Computed values

| Formula | Space group | Functional | Rigidity modulus [GPa] | Young's modulus of elasticity [GPa] | Poisson's ratio (μ) | Mass density [g/cc] | Bulk modulus −V(∂P/∂V) [GPa] | Ranganathan–Ostoja-Starzewski anisotropy index | experimental value |
|---|---|---|---|---|---|---|---|---|---|
| lithium phosphate (Li3PO4) | Pnma | r2SCAN | 44.0 | 111 | 0.26 | 2.46 | 76.2 | 0.19 | density 2.45 g/cm³ (orthorhombic (S1_2)) |
| Ti5V | Amm2 | r2SCAN | 37.7 | 101 | 0.34 | 4.72 | 106 | 0.54 | - |
| FeB-type YCu | Pnma | r2SCAN | 24.8 | 66.8 | 0.35 | 5.89 | 71.9 | 0.34 | YCu (Pm-3m): Poisson's ratio 0.3 (from measured elastic constants), bulk modulus 70.5 GPa (single crystal, from single-crystal elastic constants) |
| ZrAg9 | C2/m | r2SCAN | 33.2 | 90.3 | 0.36 | 9.96 | 108 | 1.4 | - |
| Sc3Co2Ge4 | C2/m | r2SCAN | 63.7 | 160 | 0.26 | 6.09 | 110 | 0.56 | - |
| RbKSbF5 | Cmcm | r2SCAN+rVV10 | 15.7 | 39.9 | 0.27 | 4.17 | 27.3 | 0.82 | - |
| BaMg2Zn9 | R-3m | r2SCAN | 34.3 | 87.6 | 0.28 | 6.04 | 64.9 | 0.47 | - |
| V2PdPt9 | P4/mmm | r2SCAN | 97.2 | 258 | 0.33 | 18.3 | 251 | 0.23 | - |
| BaC2O4·2H2O | P21/c | r2SCAN+rVV10 | 17.6 | 46.5 | 0.32 | 3.17 | 42.7 | 0.83 | - |
| Ca2RhAg3 | R-3m | r2SCAN | 30.8 | 81.8 | 0.33 | 6.86 | 79.3 | 0.60 | - |
| strontium subnitride (Sr2N) | R-3m | r2SCAN+rVV10 | 11.2 | 29.7 | 0.32 | 3.57 | 26.8 | 13 | density 3.547 g/cm³ (X-ray), bulk modulus 33 GPa (synchrotron powder XRD in a diamond-anvil cell at room temperature) |
| Sr2CaGa | P4/mmm | r2SCAN | 14.3 | 34.8 | 0.22 | 3.05 | 20.3 | 0.50 | - |
| MgCuAgZn | F-43m | r2SCAN | 29.3 | 79.6 | 0.36 | 7.17 | 94.1 | 5.2 | - |
| BaTiF5 | C2/c | r2SCAN+U | 13.9 | 38.3 | 0.38 | 3.58 | 52.0 | 28 | - |
| PdAuAl | P-62m | r2SCAN | 44.7 | 122 | 0.37 | 11.9 | 151 | 3.8 | - |
| IrSi3P2 | P1 | r2SCAN | 95.8 | 235 | 0.22 | 5.61 | 140 | 0.72 | - |
| Nb6W5Al | Immm | r2SCAN | 86.8 | 231 | 0.33 | 12.3 | 225 | 0.04 | - |
| ZnCo4Se8 | F-43m | r2SCAN | 18.5 | 50.9 | 0.38 | 6.22 | 70.5 | 0.10 | - |
| Mg2WPt9 | P4/mmm | r2SCAN | 100 | 263 | 0.31 | 18.1 | 230 | 0.24 | - |
| Zr3IrCu2 | Cmmm | r2SCAN | 39.7 | 109 | 0.37 | 9.38 | 141 | 0.70 | - |
| Y3Pt2Ga4 | C2/m | r2SCAN | 51.9 | 133 | 0.28 | 8.61 | 96.0 | 0.20 | - |
| Mn2PdAu3 | Cmmm | r2SCAN | 38.7 | 106 | 0.37 | 13.7 | 136 | 1.5 | - |
| BiMgRuO6 | P-31c | r2SCAN | 61.0 | 157 | 0.28 | 6.68 | 111 | 0.56 | - |
| PbBiO2Cl | Cmcm | r2SCAN | 23.7 | 61.7 | 0.30 | 8.13 | 48.4 | 1.6 | density 8.16 g/cm³ (perite); PbBiO2Cl (tetragonal Sillen X, I4/mmm): bulk modulus 56 GPa (powder, 300 K, high-pressure synchrotron XRD) |
| CoInAl4 | Pmma | r2SCAN | 49.2 | 126 | 0.28 | 4.76 | 97.2 | 0.64 | - |
| CaMgZn2Al | I-4m2 | r2SCAN | 26.2 | 67.7 | 0.29 | 3.59 | 54.4 | 0.69 | - |
| Cu5Sn2S7 | C2 | r2SCAN | 29.3 | 78.1 | 0.33 | 4.74 | 78.3 | 1.0 | - |
| Ba2IrZn | R3m | r2SCAN+rVV10 | 6.3 | 17.1 | 0.37 | 6.13 | 17.6 | 9.8 | - |
| HfMnSi | Pnma | r2SCAN | 105 | 251 | 0.20 | 9.26 | 137 | 0.26 | - |
| Ta5Ga | Cmmm | r2SCAN | 65.0 | 175 | 0.35 | 15.4 | 193 | 0.67 | - |
| Ca3Y3Sn4 | Amm2 | r2SCAN | 35.7 | 87.1 | 0.22 | 4.84 | 51.8 | 0.25 | - |
| NaTl3Cu4Te2O12 | C2/m | r2SCAN | 28.1 | 74.0 | 0.32 | 7.20 | 63.7 | 4.3 | - |